Calculated properties

With r²SCAN, we obtain for Ba2V3O9 in P21 (biaxial ε∥ = +1%, (001) plane) a volume of 15 Å³/atom. As measured, unstrained Ba2V3O9 (P21) has a volume of 14.70 Å³/atom (diffraction).
Calculations on Ca2SnTe3 in P-3m1 with optB88-vdW yield a volume of 33 Å³/atom.
Calculations on sulfur in P42/mnm with rVV10 yield a volume of 23 Å³/atom. In the lab, S (Fddd) shows a volume of 25.32 Å³/atom (diffraction).
Calculations on tetragonal scheelite bismuth vanadate (biaxial ε∥ = -1.5%, (110) plane) with r²SCAN yield a volume of 12 Å³/atom. In experiments on unstrained BiVO4 (Pbcn), the volume is 13.51 Å³/atom (diffraction).
With EAM (force field), we obtain for AgAl5 in Pmmm a volume of 17 Å³/atom.
Calculations on In4Al2PSb5 in P3m1 with PET-OMat-S (machine-learned potential) yield a volume of 33 Å³/atom.
Calculations on VRuIr2O8 in Immm with HSE yield a volume of 10 Å³/atom.
With r²SCAN, we obtain for RbK3Na4S4 in I4mm a volume of 26 Å³/atom.
Calculations on KBrCl2 in R-3m with LDA yield a volume of 25 Å³/atom.
Calculations on In3GaTeSe2S in Pm with PET-MAD-S 1.6 (machine-learned potential) yield a volume of 27 Å³/atom.
Calculations on MgCd2S3 in P3m1 (-1% biaxial strain in the (0001) plane) with r²SCAN yield a volume of 24 Å³/atom.
Calculations on Cu2CdSiSeTe3 in Cm with r²SCAN yield a volume of 27 Å³/atom.
With PET-OMat-S+D3(BJ) (machine-learned potential), we obtain for K2Ca2IBr5 in Amm2 a volume of 33 Å³/atom.
With r²SCAN, we obtain for Mo2Ru4IrAl in R-3m a volume of 14 Å³/atom.
Calculations on Te3SeO8 in Ama2 with r2SCAN+D3(BJ) yield a volume of 16 Å³/atom. As measured, Te3SeO8 (P-1) has a volume of 14.64 Å³/atom (diffraction).
Calculations on Cs2P2SO5 in Imm2 (-2% biaxial strain in the (001) plane) with r²SCAN yield a volume of 23 Å³/atom.